Simulation summary

We ran HSE06 on CsEr2Ag3Te5 (space group No. 63) (remark: 4f levels left out) and found that its calculated VBM–CBM gap is 1.67 eV.
In experiments on Cs2SiAs2 (Ibam), the volume is 35.06 Å³/atom (diffraction). When Cs2SiAs2 (space group No. 72) is calculated with rev-vdW-DF2, the volume per atom is 35.2 A^3/atom.
We ran r2SCAN+rVV10 on the (102) surface of AgZn2AlTe4 (space group I-42m) and found that its ionization potential (IP) is 5.44 eV.
Measurements on Gd2Si2O7 (phase not stated) find a density of 5.34 g/cm³. When gadolinium disilicate (space group No. 14) is calculated with r2SCAN, the mass per unit volume is 6.14 g/cm^3, the ΔE vs. competing phases is 12 meV atom⁻¹ and the crystal binding energy relative to isolated atoms is 6.82 eV atom⁻¹.
We ran r2SCAN on Pt2Sn (space group No. 62) and found that its net magnetization is 0.00 Bohr magnetons per atom.
When WRu3 (space group No. 221) (nonmagnetic calculation) is calculated with r2SCAN, the volume per atom is 14.1 A^3/atom.
We ran HSEsol on Cd16Zn7SnSe16S8 (space group No. 6) and found that its volume per atom is 25.2 A^3/atom.
When orthorhombic tin(II) selenide (space group No. 62) is calculated with the single-layer tool (HSE06, on r2SCAN+rVV10's structure), the band gap E_g of an isolated single layer at the HSE06 level is 1.63 eV.